Simulation summary

- MgAl$_{2}$S$_{2}$Se$_{2}$ (No. 109): DFT (PBEsol) electron effective mass 0.37 m_0
- Sn2SSeTe2 (Cm): rVV10 average DOS within approximately ±0.4 eV of the Fermi level 0.427 states/eV per atom
- Na$_{2}$Si$_{2}$O$_{5}$ (No. 37), +1% biaxial strain parallel to (001): DFT (PBE) volume 14.4 Å³/atom [observed: unstrained Na2Si2O5 (P21/c): volume = 12.80 Å³/atom (diffraction)]
- CeAg2Ga2 (#139): DFT (PBE) net spin moment 0.23 μB/atom
- GeSe$_{2}$, sheet: PET-OMAD-S (machine-learned potential) average in-plane Young's modulus of the sheet 64.14 N/m
- HfNb$_{2}$N$_{3}$ (No. 139), +1.5% biaxial strain parallel to (110): DFT (r2SCAN) unit-cell parameter a 3.153 Å, c 13.78 Å, ρ 9.850 g cm⁻³, average nearest-neighbour interatomic distance 2.202 Å, shortest N–neighbor distance in the first coordination shell 2.187 Å, largest N–ligand distance in the first coordination shell 2.481 Å
- AgAl (No. 59): MACE-MPA-0 (machine-learned potential) volume 16.8 Å³/atom [observed: AgAl (R-3m): volume = 17.18 Å³/atom (diffraction)]
- Pb$_{2}$ZrRuO$_{6}$ (No. 123): SevenNet-0 (machine-learned potential) volume 13.9 Å³/atom
- cubic SrTiO$_{3}$ (No. 221), -1% biaxial strain parallel to (111): DFT (PBEsol) frequency of the lowest Γ-point optical mode (negative values denote imaginary frequencies) -37.09 1/cm
- Zr$_{8}$Al$_{4}$CN$_{3}$ (No. 164): DFT (PBEsol) average DOS within approximately ±0.4 eV of the Fermi level 0.379 states/eV per atom
- glaserite-type K3NaSe2O8 (P-3m1), +3% uniaxial strain along [1-100]: MACE-MPA-0 (machine-learned potential) volume 17.2 Å³/atom [observed: unstrained K3NaSe2O8 (P-3m1): volume = 16.29 Å³/atom (diffraction)]
- HfN (No. 194), +1% (0001) biaxial strain, out-of-plane dimension fixed: PW91 (remark: doubtful) average v$_{F}$ 4.707 10⁵ m/s
- ZrCuSiAs (No. 129), -2% biaxial strain parallel to (001): DFT (r2SCAN) strain perpendicular to the (001) plane 1.908 %
- Al2TeSe, sheet: HSE06@PBE (remark: doubtful) IP 5.85 eV
- Sn$_{5}$SeTe$_{4}$ (No. 139): MACE-MPA-0 (machine-learned potential) volume 31.7 Å³/atom
- BaHfTi$_{2}$O$_{7}$ (No. 74), under 4 GPa pressure: DFT (PBEsol) (remark: doubtful: the result may have an error that comes from the set-up or the analysis) orientationally averaged effective hole mass (harmonic average) 0.670 m_0
- Pb$_{2}$SbVO$_{6}$ (No. 25), uniaxial [010] strain of +0.5%: DFT (PBEsol) largest O–ligand distance in the first coordination shell 2.118 Å, mean lateral strain ε$_{lat}$ -0.197 %
- tetragonal BaTiO$_{3}$: DFT (LDA) calculated lowest direct bandgap 2.148 eV [observed: smallest direct gap = 3.13 eV (tetragonal, single crystal, 298 K, from k^2 extrapolation, optical absorption edge)]
- Al4TeSe2S, sheet, +1% uniaxial strain in its plane, at right angles to a shortest lattice vector: DFT (PBEsol) frequency of the lowest Γ-point optical mode (negative values denote imaginary frequencies) 55.97 1/cm
- K$_{6}$ZnS$_{4}$ (No. 186): r2SCAN+D3(BJ) electron effective mass 0.40 m_0
- BiNbO$_{4}$ (No. 65): PET-OMAD-S (machine-learned potential) Hill shear modulus 60.06 GPa, VRH-averaged elastic modulus E 159.5 GPa
- In$_{3}$PSb$_{2}$ (No. 119), +1.5% biaxial strain parallel to (001): DFT (PBE) strain perpendicular to the (001) plane -1.585 %
- eta-AuSn$_{4}$ (No. 68): revPBE+D3(BJ) (remark: doubtful) average DOS within approximately ±0.2 eV of the Fermi level 0.426 states/eV per atom
- NaBr (No. 225), in the NaCl lattice: DFT (r2SCAN) calculated lowest direct bandgap 5.737 eV [observed: unstrained NaBr (NaCl structure, Fm-3m): band gap = 7.5 eV]
- SnPb4SeTe4 (R3m): DFT (LDA) (remark: doubtful) electron effective mass 0.11 m_0
- Al$_{3}$InN$_{4}$ (No. 139), uniaxially strained by +2.4% along [001], zero transverse strain: DFT (r2SCAN) electron effective mass 0.34 m_0
- WVS4 (P-6m2), +1% uniaxial strain along [1-100]: DFT (PBE) calculated electronic band gap 0.00 eV
- LiBSe$_{2}$ (No. 156), in the LiBS$_{2}$ lattice: WC average DOS within approximately ±0.2 eV of the Fermi level 0.173 states/eV per atom, average v$_{F}$ 3.133 10⁵ m/s
- YbPd$_{2}$Pb$_{2}$ (No. 139): DFT (PBEsol) (remark: without LO-TO splitting) highest optical phonon frequency at Γ 170 1/cm
- BiSbSeTe$_{2}$, sheet, both in-plane lattice constants changed by -3%: DFT (PBEsol) (remark: doubtful) electron affinity χ 4.00 eV
- GeSb$_{2}$Se$_{2}$Te$_{2}$ (No. 166), under 3 GPa pressure: DFT (PBEsol) volumetric change -4.602 %
- hexagonal-diamond Ge (No. 194): DFT (r2SCAN) volume 22.9 Å³/atom [observed: Ge (Fd-3m): volume = 22.63 Å³/atom (298 K, diffraction)]